Simulation summary

Calculations on BaCaCd4Sb4 (space group #10) with PBEsol yield a DOS near EF (about ±0.2 eV) of 0.033 states/eV per atom.

Calculations on Sn3Al (space group #123) with r²SCAN (remark: doubtful: the cell's symmetry or starting geometry may have kept it from a lower structure) yield a DOS near EF (about ±0.2 eV) of 0.489 states/eV per atom and an average electron speed at the Fermi level of 11.38 10⁵ m/s.

With r2SCAN+D4, we obtain for B1 lanthanum monosulphide a DOS near EF (about ±0.2 eV) of 0.546 states/eV per atom and an average electron speed at the Fermi level of 7.307 10⁵ m/s.

With AM05, we obtain for hcp metallic silver a DOS near EF (about ±0.2 eV) of 0.281 states/eV per atom and an average electron speed at the Fermi level of 13.31 10⁵ m/s.

Calculations on Pt5TlSi (space group #123) with PBEsol yield a DOS near EF (about ±0.2 eV) of 0.460 states/eV per atom.

Calculations on HfNbO4 (space group #166) with PBEsol yield a DOS near EF (about ±0.2 eV) of 0.985 states/eV per atom.

Calculations on ordered Ta0.5Nb0.5Co3 (space group #123) (+1.6% [001] uniaxial strain) with PBE yield a DOS near EF (about ±0.2 eV) of 1.041 states/eV per atom, a strain energy Es of 2.498 meV/atom and an applied uniaxial stress (σ > 0 for tension) of 4.174 GPa.

With WC, we obtain for Y4Pd4SiBi (space group #83) a DOS near EF (about ±0.2 eV) of 0.596 states/eV per atom.

With PBE, we obtain for NbRu2 (space group #227) a DOS near EF (about ±0.2 eV) of 1.209 states/eV per atom.

Calculations on ordered Ti0.8Zr0.2N (space group #71) with r2SCAN+rVV10 yield a DOS near EF (about ±0.2 eV) of 0.407 states/eV per atom.

With r²SCAN, we obtain for Ga5N2Sb3 (space group #44) (at 3 GPa) a DOS near EF (about ±0.2 eV) of 0.214 states/eV per atom.

With PBEsol, we obtain for rock-salt hafnium(III) nitride a DOS near EF (about ±0.2 eV) of 0.294 states/eV per atom and an average electron speed at the Fermi level of 11.21 10⁵ m/s.

Calculations on Sc3BPb (space group Pm-3m) (+1.5% shear strain between [110] and [001]) with r²SCAN yield a DOS near EF (about ±0.2 eV) of 0.214 states/eV per atom, a strain energy Es of 0.935 meV/atom and a stress in shear of 0.979 GPa.

Calculations on PtCoB2 (space group #119) (biaxial ε∥ = +1%, (001) plane) with r²SCAN yield a DOS near EF (about ±0.2 eV) of 0.254 states/eV per atom.

With LDA (VWN), we obtain for an isolated sheet of TiVO4 (isotropic in-plane strain of +1.6%) a DOS near EF (about ±0.2 eV) of 0.600 states/eV per atom, a spin polarisation in the vicinity of the Fermi level of 99.07 % and a largest atomic spin magnetic moment of 0.836 Bohr magnetons.

Calculations on ordered Si0.5Sn0.5 (space group #156) (biaxial ε∥ = +2%, (11-20) plane) with PBEsol yield a DOS near EF (about ±0.2 eV) of 0.189 states/eV per atom, a strain energy Es of 7.178 meV/atom and a mean biaxial stress (tension positive) of 2.146 GPa.

Calculations on SnWS2Se2 (space group P2/m) with LDA (VWN) yield a DOS near EF (about ±0.2 eV) of 0.409 states/eV per atom.

Calculations on Fe2Co5Ni (space group #123) (-1% [001] uniaxial strain) with PBEsol yield a DOS near EF (about ±0.2 eV) of 1.115 states/eV per atom, a spin polarisation in the vicinity of the Fermi level of -59.75 %, a largest atomic spin magnetic moment of 2.339 Bohr magnetons, a strain energy Es of 0.692 meV/atom and an applied uniaxial stress (σ > 0 for tension) of -1.844 GPa.

Calculations on ThGeSe (space group #139) with PBEsol (remark: doubtful) yield a DOS near EF (about ±0.2 eV) of 0.194 states/eV per atom.

With r²SCAN, we obtain for Fe2Ni5 (space group #166) (+1.5% (11-20) biaxial strain, out-of-plane dimension fixed) a DOS near EF (about ±0.2 eV) of 0.925 states/eV per atom, a spin polarisation in the vicinity of the Fermi level of -69.84 % and a largest atomic spin magnetic moment of 2.837 Bohr magnetons.

Calculations on PtNiAl2 (space group #123) (+3.38% [010]/[001] shear strain) with optB88-vdW yield a DOS near EF (about ±0.2 eV) of 0.383 states/eV per atom, an average electron speed at the Fermi level of 7.633 10⁵ m/s, a strain energy Es of 4.286 meV/atom and a stress in shear of 3.041 GPa.

With PBE, we obtain for WC-type niobium(III) nitride (-0.5% [0001] uniaxial strain) a DOS near EF (about ±0.2 eV) of 0.118 states/eV per atom, a strain energy Es of 0.655 meV/atom and an applied uniaxial stress (σ > 0 for tension) of -3.538 GPa.

Calculations on TaSiC2 (space group #186) with r²SCAN yield a DOS near EF (about ±0.2 eV) of 0.362 states/eV per atom.

With rSCAN, we obtain for molybdenum monophosphide (MoP) (space group #187) a DOS near EF (about ±0.2 eV) of 0.385 states/eV per atom and an average electron speed at the Fermi level of 6.240 10⁵ m/s.

With PBEsol+D3(BJ), we obtain for CdZnTe2 (space group R-3m) a DOS near EF (about ±0.2 eV) of 0.485 states/eV per atom and an average electron speed at the Fermi level of 5.363 10⁵ m/s.

With r2SCAN+rVV10, we obtain for NbTaAl6 (space group C2/m) (+1% biaxial strain in the (001) plane) a DOS near EF (about ±0.2 eV) of 0.125 states/eV per atom.

Calculations on CrMoCN (space group R3m) with SCAN (remark: doubtful) yield a DOS near EF (about ±0.2 eV) of 0.363 states/eV per atom, an average electron speed at the Fermi level of 3.408 10⁵ m/s, a spin polarisation in the vicinity of the Fermi level of -16.65 % and a largest atomic spin magnetic moment of 2.010 Bohr magnetons.

Calculations on yttrium monosulphide (YS) (space group #225) (with the lattice vectors of LaS) with optB88-vdW yield a DOS near EF (about ±0.2 eV) of 0.593 states/eV per atom, an average electron speed at the Fermi level of 7.092 10⁵ m/s, a VRH shear modulus G of 18.11 GPa, an isotropic Young's modulus in the Voigt–Reuss–Hill (VRH) scheme of 45.74 GPa, an elastic stiffness coefficient c11 of 78.65 GPa and an elastic stiffness coefficient c12 of 8.88 GPa. As measured, unstrained YS (Fm-3m) has a shear modulus of 48.88 GPa (single crystal, isotropic average of ultrasonic single-crystal elastic constants), a Young's modulus of 125.5 GPa (single crystal, isotropic average of ultrasonic single-crystal elastic constants), a C11 of 250 GPa and a C12 of 20 GPa.

With MS2, we obtain for Sb2TiGaO6 (space group #87) (at 12 GPa) a DOS near EF (about ±0.2 eV) of 0.257 states/eV per atom.

With LDA (VWN), we obtain for LiGa3 (space group #221) (with the lattice vectors of LiAl3) a DOS near EF (about ±0.2 eV) of 0.351 states/eV per atom.

Calculations on TiNbRh4Al2 (space group Pmm2) with LDA yield a DOS near EF (about ±0.2 eV) of 0.722 states/eV per atom.

With PBEsol, we obtain for HfMoPt8 (space group #2) a DOS near EF (about ±0.2 eV) of 1.034 states/eV per atom.